BaCaTi2O6 (#225) | r2SCAN+SOC | mean atomic volume: 12 A^3/atom
rocksalt GeSe | PBE+SOC | mean atomic volume: 23 A^3/atom [measured: GeSe (Pnma): volume = 22.57 Å³/atom (diffraction)]
cubic WO3, (110) biaxial strain, ε = +1% | PBEsol | mean atomic volume: 14 A^3/atom [measured: unstrained WO3 (P21/c): volume = 13.24 Å³/atom (diffraction)]
NbWV2O8 (#10), uniaxial strain ε = +1.5% along [100] | PBE | mean atomic volume: 11 A^3/atom
ZnAl2CGe (#156), pressurized to 8 GPa | PBE (remark: doubtful) | mean atomic volume: 15 A^3/atom
fluorite-type NiSi2 | r2SCAN | mean atomic volume: 13 A^3/atom [measured: volume = 13.17 Å³/atom (diffraction)]
hcp Fe (P63/mmc), +3% uniaxial strain along [11-20] | PET-OMAD-S (machine-learned potential) | mean atomic volume: 10 A^3/atom [measured: unstrained Fe (Im-3m): volume = 11.70 Å³/atom (8 K, diffraction)]
TiTa2Nb2N5 (C2/m) | PBEsol | mean atomic volume: 10 A^3/atom
HfSi2O6 (#21) | MACE-MPA-0 (machine-learned potential) | mean atomic volume: 17 A^3/atom
ZrTi4N5 (#87), (001) biaxial strain, ε = +1% | MACE-MPA-0 (machine-learned potential) | mean atomic volume: 10 A^3/atom
In8GeSiO16 (#2), pressurized to 6 GPa | CHGNet 0.3.0+D3(BJ) (machine-learned potential) | mean atomic volume: 13 A^3/atom
Al2Pb (#164) | r2SCAN | mean atomic volume: 22 A^3/atom
Pb2TiSnO6 (#107), uniaxial strain ε = -2% along [100] | SevenNet-l3i5 (machine-learned potential) | mean atomic volume: 13 A^3/atom
AlGa4PAs4 (Cm) | PBEsol+D3 | mean atomic volume: 22 A^3/atom
1T-HfSe2 (#164) | PBE+D3(BJ) | mean atomic volume: 24 A^3/atom
ScSb2S4I (P4/mmm) | optB86b-vdW | mean atomic volume: 31 A^3/atom
Hf2ZrC2N (#156), (0001) biaxial strain, ε = -1.2% | PBE | mean atomic volume: 12 A^3/atom
SnGeSi8C10 (#160) | PET-MAD-S 1.6 (machine-learned potential) | mean atomic volume: 11 A^3/atom
Al4PAs3 (#25) | GFN1-xTB (tight binding) | mean atomic volume: 22 A^3/atom
W2Mo2S3Se5 (#6) | GFN1-xTB (tight binding) | mean atomic volume: 18 A^3/atom
Co2NiSi6 (P-3m1), +1.2% uniaxial strain along [0001] | PBE | mean atomic volume: 13 A^3/atom
Mo2Co (Fm-3m), at 4.5 GPa | SevenNet-0 (machine-learned potential) | mean atomic volume: 15 A^3/atom
Hf3NiSi4 (#6) | PBEsol | mean atomic volume: 16 A^3/atom
TaReMo2P4 (#25), (001) biaxial strain, ε = -1% | PBE | mean atomic volume: 15 A^3/atom
Li4AgF5 (#166) | PBE | mean atomic volume: 10 A^3/atom
KNbCl6 (#216) | PBE+D3(BJ) | mean atomic volume: 29 A^3/atom
AgInO2 (#51) | PBE | mean atomic volume: 16 A^3/atom [measured: AgInO2 (R-3m): volume = 14.63 Å³/atom (diffraction)]
rhombohedral Bi (R-3m), at 3 GPa | SevenNet-l3i5 (machine-learned potential) | mean atomic volume: 34 A^3/atom [measured: Bi (R-3m) at ambient pressure: volume = 35.38 Å³/atom (diffraction)]
Fe3N (#182), (11-20) biaxial strain, ε = -2% | MACE-MPA-0 (machine-learned potential) | mean atomic volume: 10 A^3/atom [measured: unstrained Fe3N (P6322): volume = 10.58 Å³/atom (diffraction)]
ZrSiO4 (#125) | SevenNet-0 (machine-learned potential) | mean atomic volume: 10 A^3/atom [measured: ZrSiO4 (I41/amd): volume = 10.88 Å³/atom (diffraction)]
TaNbC2 (#187), (0001) biaxial strain, ε = -0.75% | PBE | mean atomic volume: 11 A^3/atom
ScInN2 (#166), uniaxial strain ε = -1.5% along [0001] | r2SCAN | mean atomic volume: 12 A^3/atom